K2Cu2UTe4 (space group C2/m); r²SCAN+rVV10; atomic volume 30 Å³ per atom
Ba6RhAu2 (space group Pnnm); DFT (r2SCAN); atomic volume 47 Å³ per atom
K9Eu3Si12O32F2 (space group P-1); DFT (r2SCAN); atomic volume 15 Å³ per atom [experiment: volume 15.32 Å³/atom (296 K, diffraction)]
Pu2H2I3Br (space group P3m1); r²SCAN+rVV10; atomic volume 27 Å³ per atom
Mg4Ag5Bi (space group P4/mmm); DFT (r2SCAN); atomic volume 19 Å³ per atom
Li2Ag3NpS6 (space group C2/m); DFT (r2SCAN); atomic volume 19 Å³ per atom
PdPt2Te2 (space group P-1); DFT (r2SCAN); atomic volume 20 Å³ per atom
LaRhAs (space group P6_3/mmc); DFT (r2SCAN); atomic volume 22 Å³ per atom [experiment: LaRhAs (I41md): volume 21.84 Å³/atom (diffraction)]